1. Ni-Cu-Al compound NiCu$_{3}$Al$_{3}$ (R3m): DFT-LDA average DOS within approximately ±0.2 eV of the Fermi level 0.400 states/eV per atom
2. barium tantalum tin oxide (Ba$_{2}$TaSnO$_{6}$) (P4/mmm): r²SCAN+rVV10 average DOS within approximately ±0.2 eV of the Fermi level 0.113 states/eV per atom
3. Ti-W-Pt-Al compound TiWPt$_{2}$Al$_{4}$ (Pmm2): HSE06 hybrid DFT average DOS within approximately ±0.2 eV of the Fermi level 0.300 states/eV per atom
4. ordered SrIn$_{0.75}$Al$_{0.25}$ (Pmm2), +2.4% shear deformation between [100] and [001]: DFT-LDA average DOS within approximately ±0.2 eV of the Fermi level 0.535 states/eV per atom, strain energy E$_{s}$ 0.508 meV/atom, shear stress 0.194 GPa
5. Y2Pd6In (P-3m1): r2SCAN meta-GGA (remark: doubtful) average DOS within approximately ±0.2 eV of the Fermi level 0.372 states/eV per atom
6. Fe-Ni-Al compound FeNiAl$_{2}$ (P4/mmm): DFT-LDA average DOS within approximately ±0.2 eV of the Fermi level 0.543 states/eV per atom, ⟨v$_{F}$⟩ 3.178 10⁵ m/s
7. AlB2-type chromium diboride: BEEF-vdW average DOS within approximately ±0.2 eV of the Fermi level 0.710 states/eV per atom, ⟨v$_{F}$⟩ 2.995 10⁵ m/s, spin polarisation near the Fermi level 43.03 %, largest single-site spin moment (m$_{max}$) 1.315 Bohr magnetons; vs experiment: ordered moment = 0.5 μB (for Cr, in a cycloidal order, by neutron scattering, on a very thin sample)
8. Fe5Ga (Cmmm): r2SCAN meta-GGA average DOS within approximately ±0.2 eV of the Fermi level 0.541 states/eV per atom, spin polarisation near the Fermi level -36.76 %, largest single-site spin moment (m$_{max}$) 2.757 Bohr magnetons
9. lead ruthenium tantalum oxide (Pb$_{2}$RuTaO$_{6}$) (P4/mmm), (110) plane strained biaxially by +2%: optB88-vdW average DOS within approximately ±0.2 eV of the Fermi level 0.279 states/eV per atom, spin polarisation near the Fermi level -54.22 %, largest single-site spin moment (m$_{max}$) 0.756 Bohr magnetons
10. Cr-Rh compound CrRh$_{3}$ (Pm$\bar{3}$m): r²SCAN+SOC average DOS within approximately ±0.2 eV of the Fermi level 0.986 states/eV per atom, largest single-site spin moment (m$_{max}$) 2.876 Bohr magnetons, largest single-atom μ$_{orb}$ (magnitude) 0.037 Bohr magnetons
11. Y-Cu-Al-Ga compound YCu$_{2}$AlGa (I4mm), P = 5 GPa: DFT (PBEsol) average DOS within approximately ±0.2 eV of the Fermi level 0.507 states/eV per atom
12. titanium(III) nitride (P6$_{3}$/mmc), P = 1.5 GPa: r2SCAN meta-GGA average DOS within approximately ±0.2 eV of the Fermi level 0.406 states/eV per atom